DFT results

At the MACE-MPA-0 (machine-learned potential) level, LuS (P63/mmc) shows a volume of 20.2 Å³ per atom. As measured, LuS (Fm-3m) has a volume of 18.82 Å³/atom (diffraction).
At the DFT-PBEsol level, Hf3ZrO2Te2 (P3m1) shows a volume of 17.1 Å³ per atom.
According to DFT-HSE06, monoclinic CaMnF$_{6}$ (C2/m) has a volume of 15.9 Å³ per atom.
According to SCC-DFTB (tight binding), Ag (Fm-3m) (+1.5% biaxial strain in the (110) plane) has a volume of 19.5 Å³ per atom. Experiment gives unstrained Ag (Fm-3m) a volume of 17.05 Å³/atom (293 K, diffraction).
According to DFT-r2SCAN, trigonal CsKZn$_{2}$Bi$_{2}$ (P-3m1) has a volume of 36.3 Å³ per atom.
At the vdW-DF2 level, wurtzite-stannite Cu$_{2}$ZnGeSe$_{4}$ (-1.6% (100) biaxial strain) shows a volume of 24.5 Å³ per atom. In the lab, unstrained Cu2ZnGeSe4 (I-42m) shows a volume of 21.73 Å³/atom (diffraction).
At the rev-vdW-DF2 level, cubic VNi (Pm-3m) shows a volume of 12.1 Å³ per atom.
At the DFT-PBEsol level, monoclinic Ni$_{2}$AuAgSb$_{4}$ (P2/m) shows a volume of 19.9 Å³ per atom.
According to DFT-r2SCAN, NbMoRuCo (F-43m) (+2.4% uniaxial strain along [111]) (remark: doubtful) has a volume of 14.9 Å³ per atom.
At the DFT-HSE06 level, ilmenite CdSnO$_{3}$ (R-3) (-2% [11-20] uniaxial strain) shows a volume of 12.9 Å³ per atom.
At the DFT-PBEsol level, cubic Zr$_{3}$Cu (Pm-3m) shows a volume of 19.1 Å³ per atom.
According to r2SCAN+D3(BJ), trigonal YCuP$_{2}$Se$_{6}$ (P-31c) has a volume of 24.4 Å³ per atom.